Simulation summary

Task: estimate the WC result for AlB2-type TaB2 in P6/mmm.
Answer: cell volume per atom 9.1 Å³/atom
In the lab, TaB2 (P6/mmm) shows a volume of 8.81 Å³/atom (diffraction).

Task: estimate the HSE06 hybrid DFT result for RbGaGe in P63/mmc, hexagonal (at the lattice parameters of KGaGe).
Answer: calculated band gap 0.65 eV

Q: What does r²SCAN+D3(BJ) give for Ga2S3 (gallium(III) sulfide) in I41md, tetragonal?
A: The calculated band gap is 3.12 eV.
Measurements on Ga2S3 (Cc) find a band gap of 3.4 eV.

Q: What does r2SCAN meta-GGA give for CdSnSe2 in P4/mmm, tetragonal (at the lattice parameters of PbSnSe2)?
A: The mean nearest-neighbour distance is 3.050 Å and the average distance from the Cd site to its 6 nearest neighbors is 3.052 Å.

Task: estimate the r²SCAN+rVV10 result for Sn3SSe2Te3 in P3m1, trigonal (remark: doubtful: it relaxed to a cell whose proportions differ from the given one's by over 8%).
Answer: enthalpy of formation -0.26 eV/atom

Q: What does r²SCAN+D3(BJ) give for Sn2TeSe2S4 in C2, monoclinic?
A: The hole effective mass mh* harmonically averaged over directions is 0.849 m₀, the maximum zone-centre vibrational frequency of the computational cell is 315.9 cm-1 and the enthalpy of mixing ΔH_mix from the P-31m end members Sn2TeS6 and Sn2TeSe6 is 3.244 meV per atom.

Q: What does SCAN give for GaAl5PAs5 in P3m1, trigonal (+2.4% equibiaxial strain in (0001))?
A: The cell volume per atom is 23.3 Å³/atom.

Q: What does DFT-LDA give for Hf4Al2CF in P-3m1, trigonal (at the lattice parameters of Hf4Al2CN)?
A: The electronic DOS in a window of about ±0.2 eV centered on the Fermi energy is 0.388 states/eV per atom.

Task: estimate the r2SCAN meta-GGA result for YZnGa in P63mc, hexagonal (P = 8 GPa).
Answer: electronic DOS in a window of about ±0.2 eV centered on the Fermi energy 0.126 states/eV per atom

Task: estimate the PET-OMAD-S (machine-learned potential) result for AlB3N4 in P-43m, cubic.
Answer: cell volume per atom 7.0 Å³/atom

Q: What does DFT-LDA give for In2AsPSe8 in P1, triclinic (remark: doubtful: the gap is so narrow that the bands may be inverted)?
A: The hole effective mass mh* harmonically averaged over directions is 0.469 m₀.

Q: What does PBEsol+DMFT give for LaScRu in P4/nmm, tetragonal?
A: The largest lasting magnetic moment of any d shell in the paramagnetic regime is 0.043 μ_B, the largest equal-time local magnetic moment of any d shell is 1.466 μ_B and the quasiparticle mass enhancement is 1.024.

Task: estimate the GFN1-xTB (tight binding) result for ordered Ge0.5Si0.5C in P-4m2, tetragonal (P = 10 GPa).
Answer: cell volume per atom 11.2 Å³/atom

Q: What does PET-OMAD-S (machine-learned potential) give for MgZn2O3 in P-4m2, tetragonal?
A: The cell volume per atom is 11.9 Å³/atom.

Task: estimate the r²SCAN+rVV10 result for Zr3S2Se2Te2 in P3m1, trigonal.
Answer: frequency of the lowest Γ-point optical mode (negative values denote imaginary frequencies) 19.19 cm-1

Q: What does PET-OMat-S+D3(BJ) (machine-learned potential) give for ordered In0.6Ga0.2Al0.2As in Cm, monoclinic?
A: The ΘD (elastic) is 264.1 K.